Computed values

| Crystal | Space group | Case | Theory | Remark | Result | lab value |
|---|---|---|---|---|---|---|
| CuNiCoMo (100) | I-4m2, no. 119 | 3.6 Å film | AM05 | doubtful: it includes the strain energy of another functional's geometry | surface energy per unit area 2.71 J m⁻² | - |
| 2H-TaS2 | P63/mmc | sheet, 3 layers | PBE+D3(BJ) | - | average nearest-neighbor distance 2.468 angstrom; separation of the outermost nuclei along the surface normal 15.19 angstrom; mean layer spacing 6.024 angstrom | - |
| PbBr2 | P3m1, no. 156 | neutral Br-on-Pb antisite (Br(Pb)) (site 2 of 3), 36-atom cell | HSE03 | - | computed width of the largest electronic gap close to EF 1.761 eV; computed energy of the lowest unoccupied state relative to the highest occupied state 0.084 eV; total spin magnetic moment of the cell 1 μB; largest atomic spin magnetic moment 0.258 μB | undoped PbBr2 (Pnma): optical gap 3.93 eV (8 K, two-photon excitation spectroscopy) |
| SnGeSeS | Pm | - | GW (G0W0 from PBE) | - | computed Eg 1.00 eV | - |
| Sn3Si | P1, no. 1 | - | r2SCAN meta-GGA | doubtful: it includes the strain energy of another functional's geometry | formation energy per atom 0.21 eV/atom | - |
| L10 CoPt | P4/mmm | (101) surface, 13.1 Å film | WC | - | magnetic moment per atom 1.15 Bohr magnetons per atom | - |
| Mo6GaAl | Pm-3 | neutral Ga vacancy, 32-atom cell | DFT (PBEsol) | doubtful: the average over energy may be far from the value at the Fermi level itself, and can even change the other way | electronic DOS in a window of about ±0.4 eV centered on the Fermi energy 0.465 states/eV per atom | - |
| LuCsS2 | R-3m, no. 166 | - | HSE06@PBE | - | computed Eg 3.07 eV | - |
| InN | F-43m | Pb substituting for In, 1 in 16 | revPBE+D3(BJ) | doubtful: it includes the strain energy of another functional's geometry | ΔE_sub 1.58 eV | - |
| In3GaO6 | R3 | - | DFT (PBEsol) | - | lattice constant a 5.387 angstrom; c-axis lattice parameter 14.22 angstrom; crystallographic density Dx 7.113 g/cc; average nearest-neighbor distance 2.048 angstrom; average distance d_avg from In to the 6 nearest atoms 2.190 angstrom | - |
| tungstenite (WS2) | P63/mmc, no. 194 | 2D sheet, 1 layer | r²SCAN+rVV10 | - | computed Eg 2.02 eV | WS2 (P63/mmc): optical gap 2.01 eV (nanostructure, 1 layer, photoluminescence) |
| WNb | Cmmm, no. 65 | - | PBEsol+SOC | - | electronic DOS in a window of about ±0.2 eV centered on the Fermi energy 0.644 states/eV per atom; ⟨vF⟩ 7.151 10⁵ m/s | - |
| Co2NiS4 | I41/amd, no. 141 | neutral Co interstitial (Co(i)), 28-atom cell, from the pure elements | revTPSS | doubtful: it includes the strain energy of another functional's geometry | energy of formation 0.98 eV | - |
| GeBi2Se4 | R3m, no. 160 | 2D sheet, 1 layer | HSE03 | doubtful | IP 5.05 eV | - |
| AgCoGe2 | Pmc21, no. 26 | - | DFT (PBEsol) | - | electronic DOS in a window of about ±0.4 eV centered on the Fermi energy 0.454 states/eV per atom | - |
| L12 Co3Ta | - | neutral Co-on-Ta antisite (Co(Ta)), 32-atom cell, Co-rich | PET-OMat-S (machine-learned potential) | - | energy of formation 1.05 eV | - |
| ReCs2Cl6 | Fm-3m, no. 225 | - | r2SCAN meta-GGA | - | largest atomic spin magnetic moment 2.485 μB | - |
| HgCdSSe (11-20) | P3m1, no. 156 | 4.3 Å film | DFT (PBE) | - | IP 5.79 eV | - |
| SiGe5N8 | Cc, no. 9 | neutral N-site vacancy (V(N)) (site 5 of 8), 28-atom cell, from the pure elements | DFT-LDA | doubtful: it includes the strain energy of another functional's geometry | energy of formation 4.22 eV | - |
| AlGaIn2As4 | Pm, no. 6 | - | DFT (PBE) | - | volume per atom 26.6 Å^3/atom | - |
| Hf2Zr3MoN6 | Pm | neutral O interstitial, 24-atom cell | DFT (PBEsol) | - | maximum host-atom displacement 0.249 angstrom | - |
| In4Ba (100) | I4/mmm, no. 139 | 4.9 Å film | DFT (PBEsol) | - | WF 3.77 eV | - |
| Ga3P2N | Cmc21, no. 36 | - | DFT-LDA | - | volume per atom 16.4 Å^3/atom | - |
| Ta4GaSe8 (001) | F-43m, no. 216 | 5.2 Å film | r²SCAN+rVV10 | - | WF 4.78 eV | - |
| stishovite (SiO2) | - | (110) slab, 5.9 Å film | r²SCAN+D4 | doubtful: it includes the strain energy of another functional's geometry | surface energy per unit area 1.36 J m⁻² | SiO2 (amorphous): mean surface energy 0.26 J/m² (siloxane (Si-O-Si) surface) |
| ZnPdMg4 (100) | C2/m, no. 12 | 5.1 Å film | DFT (PBE) | - | electronic DOS in a window of about ±0.2 eV centered on the Fermi energy 0.500 states/eV per atom | - |
| InAlSb2 | P-4m2 | Si substituting for Al, under -2.25% of biaxial strain in the (001) plane, 1 in 8 | MACE-MPA-0+D3(BJ) (machine-learned potential) | - | ΔE_sub 0.94 eV | - |
| HgCd5S6 | P3m1, no. 156 | neutral Hg-on-Cd antisite (Hg(Cd)) (site 3 of 5), 36-atom cell | r2SCAN meta-GGA | - | mean outward NN displacement Δr around the defect 0.021 angstrom; maximum host-atom displacement 0.032 angstrom | - |
| Li2BiSbO6 | R3 | neutral Li-on-Bi antisite, 40-atom cell | DFT (PBEsol) | - | total spin magnetic moment of the cell 4 μB; largest atomic spin magnetic moment 0.482 μB | - |
| GaAl2Sb2As | Imm2 | (100) surface, 10.7 Å film | r2SCAN meta-GGA | - | IP 5.15 eV | - |
| fluorite-type Al2Pt (311) | Fm-3m, no. 225 | 10.7 Å film | PET-OMAD-S (machine-learned potential) | - | surface energy per unit area 1.82 J m⁻² | - |
| AgSe (010) | C2/c, no. 15 | 6.2 Å film | DFT (PBE) | - | Fermi-level density of states 0.909 states/eV per atom | - |